Crystal  Symmetry  System  Functional  Remark  Result  experiment
ordered Sc₀.₅Al₀.₅N  I4₁/amd  -1.5% isotropic strain within the (110) plane  DFT (PBEsol)  doubtful  average high-frequency dielectric constant 8.046; directionally averaged long-wavelength refractive index 2.837  -
Ga₂AlPBi₂  Imm2  -  LAK  -  near-Fermi-level density of states (DOS, window half-width ≈ 0.2 eV) 0.019 states/eV per atom  -
YNiAuZn  R3m  -  vdW-DF-C09  -  near-Fermi-level density of states (DOS, window half-width ≈ 0.2 eV) 0.558 states/eV per atom; mean carrier speed at the Fermi energy 5.350 10⁵ m/s  -
LaPrPt₁₀  Immm  -  hybrid DFT (HSE06)  -  near-Fermi-level density of states (DOS, window half-width ≈ 0.4 eV) 0.527 states/eV per atom; spin polarization near E_F 0.65 %; maximum local spin moment 2.008 Bohr magnetons  -
NiAs-type IrSn  P63/mmc  -  DFT (r2SCAN)  -  volume 19.4 A^3/atom  volume = 19.05 Å³/atom (diffraction)
LiYSTe  P3m1  -  mBEEF  -  conduction-band effective mass 0.95 mₑ  -
NbCrN  P4/nmm  strained +3% in shear between [100] and [001]  SevenNet-0 (machine-learned potential)  -  strain energy 1.452 meV/atom; τ 1.413 GPa  -
Ir₇In  Fm3̄m  -  DFT (r2SCAN)  doubtful  near-Fermi-level density of states (DOS, window half-width ≈ 0.2 eV) 0.695 states/eV per atom  -
CaZn₃SeTe₃  R3m  +1.6% isotropic strain within the (0001) plane  DFT (r2SCAN)  -  softest optical mode frequency at q = 0 (negative if unstable) 23.05 cm-1; average high-frequency dielectric constant 6.572; directionally averaged long-wavelength refractive index 2.564  -
zinc-blende GaN  F4̄3m  -0.8% isotropic strain within the (001) plane  CHGNet 0.3.0 (machine-learned potential)  -  volume 11.6 A^3/atom  unstrained GaN (P63mc): volume = 11.52 Å³/atom (diffraction)
ScTaO₄  I4̄m2  ε_[001] = -2.25%, uniaxial  DFT (r2SCAN)  -  a 3.955 Å; unit-cell edge length c 10.04 Å; crystallographic density D_x 6.128 g cm⁻³; average nearest-neighbor distance 1.990 Å; minimum first-shell coordination distance d_min of Sc 2.052 Å; d_max from Sc to its first coordination shell 2.214 Å  -
SrAuSn₃  I4mm  -  SOGGA  -  theoretical E_gap 0.00 eV  -
BaCdIn3  I4mm  -  HSEsol  -  volume 28.3 A^3/atom  -
YGaN₂  P4̄m2  -  DFT (PBEsol)  -  bulk modulus B_0 138 GPa  -
ordered Cd₀.₅Hg₀.₅InF₅  P1̄  lattice parameters set to ZnHgIn₂F₁₀ values  hybrid DFT (HSE06)  -  theoretical lowest direct bandgap 4.247 eV  -
ordered Cd₀.₂Zn₀.₈S₀.₈Se₀.₂  R3m  -  Stillinger-Weber (force field)  -  bulk modulus B_0 82 GPa  -
GaAlNP  P3m1  ε_[0001] = +3%, uniaxial  DFT (r2SCAN)  -  volume 15.8 A^3/atom  -
CuIn2SnBi  P3m1  on the lattice of AuIn2SnBi  DFT-LDA  -  near-Fermi-level density of states (DOS, window half-width ≈ 0.2 eV) 0.524 states/eV per atom  -
ordered Mg₀.₅Zn₀.₅Se  P4̄m2  strained +2.25% in shear between [100] and [001]  PBEsol+D3(BJ)  -  strain energy 0.867 meV/atom; τ 0.505 GPa  -
CaRh₂O₆  P3̄1m  -  DFT (PBEsol)  -  volume 12.4 A^3/atom  -
Y₂S₂Se  Immm  strained +6.75% in shear between [010] and [100]  DFT (PBEsol)  -  strain energy 10.08 meV/atom; τ 1.794 GPa  -
CsMg2Zn2As3  Pmmm  -  DFT (r2SCAN)  -  average lattice thermal conductivity at 300 K 1.688 W m⁻¹ K⁻¹; isotropic average of the lattice thermal conductivity tensor at 300 K in the absence of isotopic disorder 1.709 W m⁻¹ K⁻¹  -
NaScPb₂O₆  R3  -  DFT-LDA  -  formation energy -1.93 eV atom⁻¹  -
Ba2GaSbO6  Fm-3m  -  PET-OMAD-S (machine-learned potential)  -  bulk modulus B_0 146 GPa  -